Calculated properties

Q: What does DFT (LDA) give for Ta<sub>4</sub>Mo<sub>3</sub>Ir in Pmmm (under biaxial strain of +2.4% in the (001) plane)?
A: The density of states within about 0.2 eV of the Fermi level is 0.576 states/eV per atom.

Q: What does DFT (LDA) give for CrNbO3 in R-3?
A: The density of states within about 0.2 eV of the Fermi level is 0.449 states/eV per atom, the spin polarisation near the Fermi level is 15.47 % and the largest spin moment on one atom is 2.201 μB.

Q: What does DFT-r2SCAN give for NbW<sub>6</sub>Al in P4/mmm (under biaxial strain of +0.8% in the (001) plane)?
A: The density of states within about 0.2 eV of the Fermi level is 0.725 states/eV per atom, the energy relative to the unstrained cell is 2.364 meV/atom and the mean in-plane stress, positive in tension is 2.968 GPa.

Task: estimate the DFT-PBEsol result for NiPd<sub>5</sub>Si<sub>3</sub> in I-4m2 (ε = -1.5% along [100], all other strain components zero).
Answer: density of states within about 0.2 eV of the Fermi level 0.479 states/eV per atom, energy relative to the unstrained cell 2.859 meV/atom and uniaxial stress, positive in tension -4.014 GPa

Task: estimate the DFT-HSE06 result for Sn<sub>3</sub>SSe<sub>2</sub>Te<sub>3</sub> in P3m1 (lattice parameters set to Pt<sub>3</sub>SSe<sub>2</sub>Te<sub>3</sub> values) (remark: doubtful).
Answer: density of states within about 0.2 eV of the Fermi level 0.228 states/eV per atom

Task: estimate the SG4 result for Cr3Si-type Mo<sub>3</sub>Al (-1% uniaxial strain parallel to [111]).
Answer: density of states within about 0.2 eV of the Fermi level 0.437 states/eV per atom, energy relative to the unstrained cell 1.460 meV/atom and uniaxial stress, positive in tension -2.967 GPa

Task: estimate the LAK result for ordered IrGa<sub>0.2</sub>Al<sub>0.8</sub> in P4/mmm (lattice parameters set to Co<sub>5</sub>GaAl<sub>4</sub> values).
Answer: density of states within about 0.2 eV of the Fermi level 0.160 states/eV per atom

Task: estimate the AM05+SOC result for UAsTe in P4/nmm (under biaxial strain of +3% in the (001) plane).
Answer: density of states within about 0.2 eV of the Fermi level 1.893 states/eV per atom, largest spin moment on one atom 1.625 μB and largest orbital moment on one atom, in size 2.796 μB
As measured, unstrained UAsTe (I4/mmm) has an ordered moment of 1.59 μB (for U, at liquid helium temperature, by neutron diffraction).

Q: What does DFT-r2SCAN give for TiMnRh<sub>2</sub> in P4/mmm (remark: not the ground state; doubtful: it relaxed to a cell whose proportions differ from the given one's by over 8%)?
A: The density of states within about 0.2 eV of the Fermi level is 0.267 states/eV per atom, the mean Fermi velocity is 4.248 10⁵ m/s, the spin polarisation near the Fermi level is -21.92 % and the largest spin moment on one atom is 3.898 μB.

Q: What does OFR2 give for NbCo<sub>4</sub>Al<sub>5</sub> in P4/mmm?
A: The density of states within about 0.2 eV of the Fermi level is 0.502 states/eV per atom.

Task: estimate the DFT-r2SCAN result for V in Im-3m (under biaxial strain of +2% in the (111) plane).
Answer: density of states within about 0.2 eV of the Fermi level 1.611 states/eV per atom, mean Fermi velocity 4.197 10⁵ m/s, energy relative to the unstrained cell 0.026 meV/atom and mean in-plane stress, positive in tension -0.556 GPa

Q: What does DFT-HSE06 give for NbVB<sub>6</sub> in Cm?
A: The density of states within about 0.2 eV of the Fermi level is 0.109 states/eV per atom, the shear modulus (Hill average) is 249.0 GPa, the Young's modulus (Hill average) is 575.9 GPa, the Poisson's ratio (Hill average) is 0.157, the longitudinal speed of sound in a polycrystal is 10.82 km/s and the transverse speed of sound in a polycrystal is 6.906 km/s.